Computed values

formula, symmetry, system, theory, remark, result, expt.
ScIn₂Al₃N₆, P3m1, -, r²SCAN, -, conduction-band effective mass 0.28 m_e, -
thortveitite-type In2Ge2O7, C2/m, -, PBEsol+D3(BJ), doubtful: it includes the strain energy of another functional's geometry, formation energy from the elements -1.7 eV atom⁻¹, -
CuBi₂, I4/mcm, -, PBE, -, density of electronic states g(E) within roughly 0.2 eV on either side of the Fermi level 0.505 states/eV per atom, -
Zr₂Si₃Ge, C2, "(100) facet, 6.7 Å thick film", LDA, -, density of electronic states g(E) within roughly 0.2 eV on either side of the Fermi level 0.561 states/eV per atom, -
MgCd₂SeTe₂, P3m1, "(11-20) facet, 9.1 Å thick film", PBE, -, electron affinity (EA) 3.9 eV, -
TaSiC₂, R3m, -, r²SCAN, -, density of electronic states g(E) within roughly 0.2 eV on either side of the Fermi level 0.362 states/eV per atom; average electron speed at the Fermi level 3.765 10⁵ m/s, -
InGaSbAs, P3m1, "(11-20) surface, 8.5 Å film", LDA, -, surface formation energy 0.4 J/m^2, -
AuIn₂Sn₂, Fmm2, -, PET-OMAD-S (machine-learned potential), doubtful, incompressibility 54 GPa, -
MgZnO₂, P3m1, "copper atom occupying a zinc lattice site (Cu_{Zn}), 1 out of 9", PBEsol, -, substitution energy E_sub 2.7 eV, -
NaLiH₂, P4/mmm, -, r²SCAN+D4, -, polycrystalline shear modulus in the Voigt-Reuss-Hill approximation 28.71 GPa; isotropic Young's modulus in the Voigt–Reuss–Hill (VRH) scheme 64.58 GPa; formation energy referenced to the Fm-3m phases of LiH and NaH 63.13 meV/atom, -
PbSnO3, Cmcm, "neutral Sn vacancy, 30-atom cell, from the pure elements", r²SCAN+rVV10, doubtful: it includes the strain energy of another functional's geometry, defect formation energy 8.5 eV, -
NaCl-type magnesium selenide, -, "(001) facet, 8.2 Å thick film", r²SCAN, -, surface formation energy 0.4 J/m^2, -
Al₃GaSbAs₃, R3m, -, PBEsol, -, incompressibility 66 GPa, -
Hf₂CN, P-1, "chlorine atom occupying a carbon lattice site (Cl_{C}), 1 out of 8", r²SCAN+SOC, -, density of electronic states g(E) within roughly 0.4 eV on either side of the Fermi level 0.241 states/eV per atom, -
barium hydride chloride (BaHCl), P4/nmm, "neutral hydrogen self-interstitial (Hᵢ), 24-site supercell", PBEsol, -, displacement d_max of the most displaced host atom 0.234 Å, -
rock-salt tantalum monocarbide, -, "(001) facet, 6.7 Å thick film", MS2, -, workfunction 3.5 eV, "work function 4.3 eV ((001) face, experiment quoted from Aizawa)"